[HSE06+D3] C4H5N3O2 [#1]: theoretical bandgap energy = 3.39 eV
[r²SCAN] NiSrSO6 [#149], (0001) biaxial strain, ε = -0.5%: electron effective mass m* = 3.00 m_e
[EAM (force field)] Ta3W2 [I4/mmm]: G_VRH = 94.17 GPa, isotropic Young's modulus in the Voigt–Reuss–Hill (VRH) scheme = 248.4 GPa, elastic stiffness constant C11 = 323.3 GPa, elastic stiffness constant C12 = 179.8 GPa, elastic stiffness constant C13 = 180.2 GPa, elastic stiffness constant C33 = 332.2 GPa; vs experiment: Ta0.6W0.4 (alloy, Im-3m): Young's modulus 290 GPa (polycrystal, powder metallurgy, read from smoothed curve)
[GGA-PBEsol] SnHgAg2Se4 [#31], +3% strain applied along the [010] axis: average volume per atom = 27.6 Å³/atom; vs experiment: unstrained SnHgAg2Se4 (Pmn21): volume 27.13 Å³/atom (diffraction)